Simulation summary

[B3LYP] Al1 Cu2 Ga1 O4 (P-3m1), (10-10) in-plane biaxial strain of +3.6%: calculated bandgap energy = 2.9 eV [lab value: unstrained CuAl0.5Ga0.5O2 (alloy, R-3m): band gap = 2.84 eV (optical absorption)]
[LDA] Sc2YN3 (P-3m1): cell volume per atom = 12 Å³/atom
[MEAM (force field)] Co1 Fe3 Mn3 (Cm), (100) in-plane biaxial strain of -0.5%: cell volume per atom = 12 Å³/atom
[PBEsol] Fe3 N1 V1 (P4/mmm), -1.5% equibiaxial strain in (110), other strain components zero (remark: doubtful): net magnetization = 0.7 μB/atom
[r²SCAN] Mn1 S2 (Fd-3m) (remark: doubtful: it includes the strain energy of another functional's geometry): formation enthalpy = -0.8 eV per atom [lab value: Mn1 S2 (hauerite, Pa-3): formation enthalpy = -223.8 kJ/mol (298 K)]
[PBEsol] O6 Sn1 Sr2 Ti1 (Fm-3m), at 6 GPa: calculated bandgap energy = 3.2 eV
[GFN1-xTB (tight binding)] SnSi7 (P3m1), +2.4% uniaxial strain along [0001]: cell volume per atom = 23 Å³/atom
[PBEsol] Cd1 Cu2 Se4 Si1 (I-4): formation enthalpy = -0.3 eV per atom